Simulation summary

crystal; symmetry; system; theory; remark; formation energy from the elements [eV/atom]; expt.
PtPdV; Pmmm; (1,1) superlattice; DFT (r2SCAN); -; -0.5; -
InAlAg2Se4; Pm; (1,1) superlattice; LAK; doubtful: it includes the strain energy of another functional's geometry; -0.6; -
Zn2Sn2Ge2P2BiAs; P1; (1,1) superlattice; hybrid DFT (HSE06); -; 0.0; -
ZrGeO4; Cmmm; -; DFT-PBEsol; -; -2.6; -
Sn2Ta2La; I4/mmm; -; SevenNet-l3i5 (machine-learned potential); -; -0.2; -
ordered ScTe0.5Se0.5; R3m; -; DFT-PBEsol; -; -1.5; -
Fe2PtPdSi2; P4mm; -; WC; -; -0.5; -
Zn2PbBaSb2F2; P21/m; (2,2) superlattice; optPBE-vdW; doubtful: it includes the strain energy of another functional's geometry; -1.4; -
IrRuGa2; Fm-3m; -; DFT (r2SCAN); -; -0.5; -
WPtRhCo; Ama2; 1 + 1 superlattice; SevenNet-0 (machine-learned potential); -; -0.3; -
AgLi4; I4/m; -; rSCAN; doubtful: it includes the strain energy of another functional's geometry; -0.1; -
SnAg3; Imm2; -; PET-MAD-S 1.6 (machine-learned potential); -; 0.0; SnAg3 (Pmmn): formation enthalpy -18.76 kJ/mol (298.15 K, solid-state EMF at 327-427 K)
Cd2Zn2SeTe3; R3m; (4,4) superlattice; MACE-MPA-0 (machine-learned potential); -; -0.5; -
SnS2; I-42d; -; MACE-MPA-0 (machine-learned potential); -; -0.3; SnS2 (P-3m1): formation enthalpy -167.4 kJ/mol (298 K)
VHfS4; P-3m1; -; DFT-PBEsol; doubtful: it includes the strain energy of another functional's geometry; -1.2; -
Ni6PdCoGe4; P4mm; (2,2) superlattice; PET-OMat-S (machine-learned potential); -; -0.3; -